DFT results

[GGA-PBEsol] Pt3B2 (space group R-3c) (remark: without LO-TO splitting): highest-frequency Γ mode without LO–TO splitting = 576 cm⁻¹
[GGA-PBEsol] chalcopyrite AgGaSe2, substitutional Rh impurity at the Ag site (Rh_Ag), substitution level 1/8 (remark: doubtful): total magnetic moment per cell = 1.111 μ_B, maximum site-projected spin moment = 0.604 μ_B
[TM] YCo2Ga2(100) slab (space group P4/nmm), 8.1 Å thick film: magnetization M = 0.27 μB per atom
[MACE-MPA-0 (machine-learned potential)] ferroelectric LiNbO3 (space group R3c), Te substituting for Li, 1 in 8: ΔE_sub = 5.34 eV
[PET-OMAD-S (machine-learned potential)] Mo2Ir5Pt (space group Amm2), neutral Mo vacancy (site 1 of 2), 32-atom cell, from the pure elements: defect formation enthalpy ΔHf = 2.17 eV
[DFT-LDA] CaP2O4H4 (space group C2/c), substitutional N impurity at the O site (N_O) (2-fold site), substitution level 1/16: total magnetic moment per cell = 1 μ_B, maximum site-projected spin moment = 0.776 μ_B
[HSE] Hf2ZrRhAu2Al3(010) slab (space group Amm2), 11.6 Å thick film: WF = 3.69 eV
[MACE-MPA-0 (machine-learned potential)] ScOsGe (space group P-62m), neutral Os vacancy, 27-atom cell, from the pure elements: defect formation enthalpy ΔHf = 0.85 eV
[r²SCAN] HfPtCuIn (space group F-43m), neutral interstitial B atom (B_i), 32-atom host supercell: mean density of states in a window of roughly ±0.4 eV centred on EF = 0.346 states/eV per atom
[DFT-LDA] Pt3Ni4Ge4 (space group P3m1): mean density of states in a window of roughly ±0.4 eV centred on EF = 0.470 states/eV per atom
[GGA-PBEsol] orthorhombic WP(110) slab, 8.4 Å thick film: WF = 4.66 eV
[GGA-PBEsol] MgY2Rh3(10-10) slab (space group P-3m1), 12.1 Å thick film: surface energy = 1.68 J/m²
[r2SCAN50] Cs2TlTiCl6 (space group R-3), neutral vacancy on the Cl sublattice (V_Cl), 30-atom host supercell: calculated HOMO-LUMO energy gap ΔEHL = 3.695 eV, total magnetic moment per cell = 4 μ_B, maximum site-projected spin moment = 1.630 μ_B
[HSE12] Cs2NbSeCl5(100) slab (space group I4mm), 10.9 Å thick film (remark: doubtful: it includes the strain energy of another functional's geometry): surface energy = 0.08 J/m²
[GGA-PBEsol] Al5As4Sb (space group Imm2), neutral Sb-on-Al antisite (next to 4 As), 30-atom cell, from the pure elements (remark: doubtful: it includes the strain energy of another functional's geometry): defect formation enthalpy ΔHf = 2.53 eV
[HSE] ScMnAsO (space group P4/nmm), neutral vacancy on the O sublattice (V_O), 32-atom host supercell: mean density of states in a window of roughly ±0.4 eV centred on EF = 0.203 states/eV per atom, spin polarization around the Fermi energy = -13.84 %, maximum site-projected spin moment = 4.288 μ_B
[r2SCAN+rVV10] Cd5Hg2ZnS8 (space group P1), neutral Hg-on-Cd antisite defect (Hg_Cd) (site 4 of 5), 32-site supercell, all Δμ = 0 relative to the elemental phases (remark: doubtful: it includes the strain energy of another functional's geometry): defect formation enthalpy ΔHf = 1.18 eV
[r2SCAN+rVV10] ZrSnPt3Se10 (space group P3m1), substitutional Br impurity at the Se site (Br_Se) (site 7 of 10), substitution level 1/30: mean density of states in a window of roughly ±0.4 eV centred on EF = 0.232 states/eV per atom
[HSE] V7W2Mo2(001) slab (space group C2/m), 17.1 Å thick film: WF = 4.15 eV
[HSE12+SOC] SrTiN2 (space group P4/nmm): calculated Eg = 2.36 eV [experimental value: band gap 1.63 eV (polycrystal, optical absorption edge)]
[r2SCAN+SOC] Zr8Zn7Cu (space group Cmmm), middle one of the dopant pairs: mean density of states in a window of roughly ±0.4 eV centred on EF = 0.648 states/eV per atom
[r2SCANh] Zn2SiO4 (space group I-42d), Ru substituting for Zn, 1 in 16: calculated largest spacing between adjacent energy levels near the Fermi level = 1.748 eV, calculated HOMO-LUMO energy gap ΔEHL = 1.748 eV [experimental value: undoped Zn2SiO4 (willemite, R-3): band gap 5.4 eV]
[DFT-LDA] Ga6P5Sb(010) slab (space group Cm), 11.7 Å thick film: ionisation energy = 5.01 eV
[HSE] La2AsSe (space group Pmmn): mean density of states in a window of roughly ±0.4 eV centred on EF = 0.299 states/eV per atom
[PET-OMat-S (machine-learned potential)] Cu8Ni4InSn3 (space group I4mm): ΔEf = -0.05 eV atom⁻¹
[DFT-LDA] CsCl-type LaTl (space group Pm-3m), (110) surface, 11.1 Å film: mean density of states in a window of roughly ±0.2 eV centred on EF = 0.955 states/eV per atom
[HSE] Ca6SSe3Te2 (space group C2/m): average distance between Ca and its 6 nearest neighbours = 3.032 angstrom
[GGA-PBEsol] delafossite YCuO2 (space group R-3m), substitutional Sb impurity at the Cu site (Sb_Cu), substitution level 1/7: calculated largest spacing between adjacent energy levels near the Fermi level = 1.172 eV, calculated HOMO-LUMO energy gap ΔEHL = 0.000 eV [experimental value: undoped YCuO2 (phase not stated): optical gap 3.5 eV]
[EV93] CaYZn4 (space group Immm): mean density of states in a window of roughly ±0.2 eV centred on EF = 0.583 states/eV per atom
[TPSS] Al2Ge2O7 (space group C2/c): average electron effective mass = 0.39 m0
[rMS-RPBEl] Ba2Sn2Sb3 (space group P-1), neutral Sn-on-Sb antisite defect (Sn_Sb) (site 2 of 3), 28-atom host supercell: mean density of states in a window of roughly ±0.4 eV centred on EF = 0.323 states/eV per atom
[HSE] Cs3RbAu2Sb2 (space group Pm), substitutional Se impurity at the Sb site (Se_Sb) (site 2 of 2), substitution level 1/8: calculated largest spacing between adjacent energy levels near the Fermi level = 1.023 eV, maximum site-projected spin moment = 0.052 μ_B